DFT results

[DD-r2SCANH] Cs2HfF6 in P-3m1, on the lattice of Fr2HfF6: calculated VBM–CBM gap = 12.8 eV
[DFT-LDA] Cd3MgSe6Zn2 in P3m1, #156: calculated VBM–CBM gap = 0.6 eV
[MS1] Cd2Hg2MgS6Zn in Cm, #8, -3% biaxial strain in the (001) plane, other dimensions held: calculated VBM–CBM gap = 1.3 eV
[HSE] AsB4P2Sb in Amm2, #38: calculated VBM–CBM gap = 1.3 eV
[GW (G0W0 from r2SCAN)] ordered In0.5Al0.5As0.75Sb0.25 in Pmm2, #25: calculated VBM–CBM gap = 1.2 eV
[revM06] ordered Sr0.8Ba0.2Te in I4/mmm, #139: calculated VBM–CBM gap = 3.7 eV
[HISS] Mg2Pb2S5Sn in R3m, #160, +2.4% uniaxial strain along [0001]: calculated VBM–CBM gap = 0.7 eV
[GGA-PBEsol] Hf2Mo in Cmcm, +1% uniaxial strain along [010]: calculated VBM–CBM gap = 0.0 eV
[HSE] BaLi2S4Si in I-42m, #121, on the lattice of Li2RaSiS4: calculated VBM–CBM gap = 3.8 eV
[HSE12s+SOC] Al2CuTi3 in P3m1, #156: calculated VBM–CBM gap = 0.0 eV
[HSE] W5Ru3 in P4/mmm: calculated VBM–CBM gap = 0.0 eV
[HSE] GaHfNi in I4mm, #107: calculated VBM–CBM gap = 0.0 eV
[r²SCAN] GeInTe2 in R-3m, #166, -0.5% uniaxial strain along [1-100]: calculated VBM–CBM gap = 0.0 eV
[RS-DDH] SrPbS2O8 in P-3m1, on the lattice of SrCaS2O8: calculated VBM–CBM gap = 7.3 eV
[v2-sregTM] NiPtTi2 in P4mm, #99: calculated VBM–CBM gap = 0.0 eV
[HSE] sinoite (N2OSi2), -0.8% biaxial strain in the (100) plane: calculated VBM–CBM gap = 6.7 eV
[r²SCAN] ordered Sc0.5In0.5N in R-3m, #166, +2.4% biaxial strain in the (0001) plane, other dimensions held: calculated VBM–CBM gap = 2.3 eV
[HSE] CNVZr in R3m, #160: calculated VBM–CBM gap = 0.0 eV
[HSE] ordered Zn0.25Cd0.75O in P-43m, #215: calculated VBM–CBM gap = 1.0 eV; vs observed: Zn0.25Cd0.75O (alloy, Fm-3m): optical gap 2.8 eV
[HSE] TaGe2 in P6422, on the lattice of TaSi2: calculated VBM–CBM gap = 0.0 eV; vs observed: unstrained TaGe2 (C40, P6222): band gap 0 eV (a metal, no gap)
[GFN1-xTB (tight binding)] CGe in Imm2, #44: calculated VBM–CBM gap = 1.1 eV
[HSE] BiPd4Sn in F-43m, #216: calculated VBM–CBM gap = 0.0 eV
[LAK] B2PSb in R3m, #160: calculated VBM–CBM gap = 0.7 eV
[evGW@r2SCAN] cubic BaF2, -0.8% biaxial strain in the (110) plane: calculated VBM–CBM gap = 11.0 eV; vs observed: unstrained BaF2 (Fm-3m): band gap 10.6 eV